First-principles data

silicon arsenide [P63/mmc] | HSE06 | calculated smallest direct band-gap energy Eg,dir 2.30 eV; vs experiment: SiAs (C2/m): band gap 1.45 eV (powder, diffuse reflectance)
lithium cobaltate [R3m] | r²SCAN+U | enthalpy of formation -1.6 eV atom⁻¹; vs experiment: LiCoO2 (R-3m): formation enthalpy -678.1 kJ/mol, or -1.757 eV/atom (powder, 298 K, high-temperature oxide melt drop solution calorimetry)
HfTiCCl2 [P-3m1] | r²SCAN+rVV10, for the best-conducting or the mean polarisation | Epl of the lowest plasmon mode (best-conducting or average polarization) 5.12 eV
LiAl2B4 [Immm] | r2SCAN | electrical resistivity due to phonon scattering at 300 K in the direction of highest conductivity, calculated with r²SCAN 2.77 μΩ-cm | r2SCAN electrical resistivity anisotropy ratio (max/min) 4.63 | phonon contribution to the resistivity at 77 K (Ziman formula, r2SCAN meta-GGA) 0.09 μΩ-cm | temperature coefficient of the phonon-limited resistivity at 300 K in r2SCAN 0.603 % per K | Drude relaxation time at 300 K (r2SCAN) 30.3 fs | r2SCAN plasma frequency 6.49 eV
BaSbO3 [R-3] | r2SCAN | magnetization M 0.0 Bohr magnetons per atom
dibarium nitride [R-3m] | r²SCAN+D3 | magnetization M 0.0 Bohr magnetons per atom
Ti2AuIn [I4/mmm] | r2SCAN | magnetization M 0.6 Bohr magnetons per atom
MgTaN2 [I41/amd] | r2SCAN | cell volume per atom 10 Å^3/atom
TlCoS2 [R-3m] | HSE06 | calculated band-gap energy 0.0 eV
NaGaS2 [I-42d] | r2SCAN | clamped-ion dielectric permittivity ε(∞) 4.28 | wavenumber of the softest optical phonon 92 cm-1 | ω_max(Γ) with LO–TO splitting 409 cm-1 | vibrational frequency of sodium moving in phase with its own copies 161 cm-1
potassium hexahydridosilicate [P63mc] | r2SCAN | low-frequency dielectric constant 6
lead metaniobate [P-3] | G0W0 with spin-orbit coupling | calculated band-gap energy 4.0 eV
KCoTiO4 [Pma2] | HSE06 | calculated smallest direct band-gap energy Eg,dir 4.27 eV
BaSiN2 [Cmce] | r2SCAN | mh* along the heaviest direction 5.56 m_0 | splitting between the top two valence bands at the VBM 0.38 eV | smallest direct gap between the first and second conduction bands near the band edge 0.00 eV | closest approach in energy of the top valence band to the next lower band around the VBM 0.19 eV | splitting between the spin-up and spin-down conduction band minima 0.00 eV | splitting between the spin-up and spin-down valence band maxima 0.00 eV
Ag3AsI6 [C2/m] | r²SCAN+rVV10 | magnetization M 0.0 Bohr magnetons per atom
K4NbSe4F [P-43m] | r2SCAN | theoretical density 2.95 g cm⁻³ | E_hull (compound itself excluded from the hull) 47 meV atom⁻¹ | cohesive energy Ec 3.69 eV atom⁻¹
PbSi2O5 [C2] | r2SCAN | cell volume per atom 14 Å^3/atom
SrBeSbH [P3m1] | r²SCAN+rVV10 | magnetization M 0.0 Bohr magnetons per atom
TlAgS [Pnma] | HSE06 | enthalpy of formation -0.3 eV atom⁻¹; vs experiment: formation enthalpy -72.91 kJ/mol (298 K, EMF)
Cs2GeBrCl3 [Aem2] | r²SCAN+rVV10 | pressure coefficient of the mean refractive index 141.07 10⁻³ per GPa | maximum stress-optic constant C 154.15 per TPa | maximum M2 (longitudinal acoustic mode) 1170.6 10⁻¹⁵ s³/kg | largest Brillouin scattering figure of merit n⁷p²/ρv 13727.2 10⁻⁹ m² s/kg
NaSb3O4I2 [P1] | HSE06 | calculated band-gap energy 3.2 eV
PtHgBi2 [P4/mmm] | r²SCAN+rVV10 | enthalpy of formation 0.0 eV atom⁻¹
ZnInPS [Pca21] | a calculation of effective masses (r²SCAN on HSE06's structure, without spin-orbit coupling) | mh* along the lightest direction 1.01 m_0 | mh* along the heaviest direction 1.31 m_0 | splitting between the top two valence bands at the VBM 0.02 eV | smallest splitting between the lowest and next conduction bands near the conduction band minimum 0.44 eV | closest approach in energy of the top valence band to the next lower band around the VBM 0.00 eV | larger of mean me* and mean mh* at the r²SCAN level 1.12 m_0
TlZnMoO4(OH) [Pnma] | DD-r²SCANH with spin-orbit coupling | calculated band-gap energy 4.8 eV
ScHO [I41md] | r2SCAN | enthalpy of formation -2.2 eV atom⁻¹
LuSF [Pnma] | r2SCAN | theoretical density 7.85 g cm⁻³ | cohesive energy Ec 5.94 eV atom⁻¹; vs experiment: LuSF (hexagonal β, P63/mmc): density 6.73 g/cm³ (X-ray density)
Y2MgAl3 [R-3m] | r2SCAN | enthalpy of formation -0.4 eV atom⁻¹
SrNi2Si2 [I4/mmm] | r2SCAN | enthalpy of formation -0.6 eV atom⁻¹
PbGa2S4 [I-4] | r²SCAN, static, by perturbation theory | static powder SHG coefficient 7.38 pm/V | maximum co-polarised NLO coefficient d in the static limit 10.09 pm/V
Hg8Sb3O4F15 [P-1] | r²SCAN with independent particles and HSE06's gap | high-frequency dielectric constant ε∞ in the independent-particle approximation 3.48 | polarization anisotropy of the absorption onset 1.13 eV | theoretical maximum solar cell efficiency for a film 500 nm thick 5.8 % | absorption coefficient at 589 nm 0.00 per μm
Cu2InCrS4 [Cm] | HSE06 | Heyd–Scuseria–Ernzerhof (HSE06) energy gap Eg 1.55 eV
hexagonal La2O2S [P-3m1] | r2SCAN | mh* along the heaviest direction 3.11 m_0 | density of states effective mass of holes mdh 3.58 m_0 | splitting between the top two valence bands at the VBM 0.00 eV | closest approach in energy of the top valence band to the next lower band around the VBM 0.00 eV